formula, symmetry, case, measured, method, volume [Å³/atom]
MoB3, R-3m, +1.6% biaxial strain in the (0001) plane, -, hybrid DFT (HSE06), 9.2
Ba3SrN4Cl2, P1, -, -, DFT (r2SCAN), 22.7
SrNiSi, P4/nmm, +0.5% biaxial strain in the (001) plane, -, DFT (r2SCAN), 23.7
HfPt3S8, "P-3m1, #164", -1.5% biaxial strain in the (0001) plane, -, MACE-MPA-0+D3(BJ) (machine-learned potential), 18.8
Ru2GeZn, P4/mmm, -, -, optB86b-vdW, 13.6
Rb2LiIrBr6, "P-3m1, #164", +2.4% biaxial strain in the (11-20) plane, -, PET-OMat-S (machine-learned potential), 33.9
SiC, "P-6m2, #187", -1% uniaxial strain along [0001], unstrained SiC (R3m): volume = 10.35 Å³/atom (diffraction), rev-vdW-DF2, 13.7
InGaN2, "P3m1, #156", at 1.5 GPa, -, WC, 13.3
Ba2IrH5, "I4mm, #107", -, -, DFT (r2SCAN), 16.4
delta′-NbN, -, -1.6% uniaxial strain along [0001], unstrained NbN (P63/mmc): volume = 10.55 Å³/atom (diffraction), HSE12, 10.3
GeSi3, "P2/m, #10", -, -, hybrid DFT (HSE06), 20.7
ZrTa2C, "Cmmm, #65", +2% biaxial strain in the (001) plane, -, DFT (LDA), 16.1